La3Pd (Pnma), (100) surface, 3.6 Å thin film
functional: rev-vdW-DF2
calculated energy band gap: 0.00 eV

SrMg5In2 (Immm), (010) surface, 8.7 Å thin film
functional: HSEsol
calculated energy band gap: 0.00 eV

MgCuAgTiS4 (I-4)
functional: HSE06
calculated energy band gap: 2.19 eV

Sc4RhInGa2 (R-3m), (11-20) surface, 11.8 Å thin film
functional: r²SCAN
calculated energy band gap: 0.00 eV

TiMnTe8 (P422)
functional: HISS
remark: doubtful: it relaxed to a cell whose proportions differ from the given one's by over 8%
calculated energy band gap: 0.00 eV

CuIrRu8Ni6 (C2/m)
functional: PBEsol
calculated energy band gap: 0.00 eV

SrO4Cl2 (Ccce), atomically thin sheet, thickness of 2 layers
functional: HSEsol
calculated energy band gap: 4.50 eV

PdBiAs (P213), (001) surface, 9.5 Å film
functional: PBEsol
calculated energy band gap: 0.00 eV

Mg3SSe2 (Cc)
functional: N12-SX
calculated energy band gap: 4.11 eV

YNi2Zn4 (I4/mmm), (101) surface, 11.7 Å thin film
functional: HSE06
calculated energy band gap: 0.00 eV

Ni5Al (P-62m), (10-10) surface, 3.7 Å thin film
functional: HSE06
calculated energy band gap: 0.00 eV

MnAl5 (P-62m), (10-10) surface, 8.1 Å thin film
functional: r²SCAN
calculated energy band gap: 0.00 eV

Cs2ThI6 (Fm-3m)
functional: HSE03
calculated energy band gap: 3.80 eV

Cs2In3 (I4/mmm)
functional: HSE06
remark: doubtful: the k-mesh, or the interpolation on it, may be too coarse
calculated energy band gap: 0.15 eV

InGa4NAs4 (Cm)
functional: HSE06
calculated energy band gap: 0.18 eV

Ru5Rh (P-6m2), (11-20) surface, 8.1 Å thin film
functional: HSE06
calculated energy band gap: 0.00 eV

LiCu2AgCl4 (I-4)
functional: r2SCAN0
calculated energy band gap: 3.69 eV

Pb2SeTe (P2/m), (110) surface, 3.8 Å thin film
functional: HSE12
calculated energy band gap: 1.19 eV
experimental value: bulk PbSe0.5Te0.5 (alloy, Fm-3m): band gap = 0.3 eV (300 K, optical gap)

Be6NiZn (R-3m), (11-20) surface, 7.3 Å film
functional: HSE06
calculated energy band gap: 0.00 eV

LaNi4Ge2 (I4/mcm), (101) surface, 10.5 Å thin film
functional: HSE06
calculated energy band gap: 0.00 eV

Ti5ZnSb2 (I4/mcm), (101) surface, 11.4 Å thin film
functional: r2SCAN+SOC
calculated energy band gap: 0.00 eV

Sr2IrO3 (Immm), (100) surface, 3.6 Å thin film
functional: vdW-DF-cx
calculated energy band gap: 0.00 eV

AgZnGaSe3 (Cm), (010) surface, 4.0 Å thin film
functional: r²SCAN
calculated energy band gap: 2.29 eV

Sr2CuO2ClBr (I4mm), (100) surface, 7.9 Å thin film
functional: HSE06
calculated energy band gap: 0.00 eV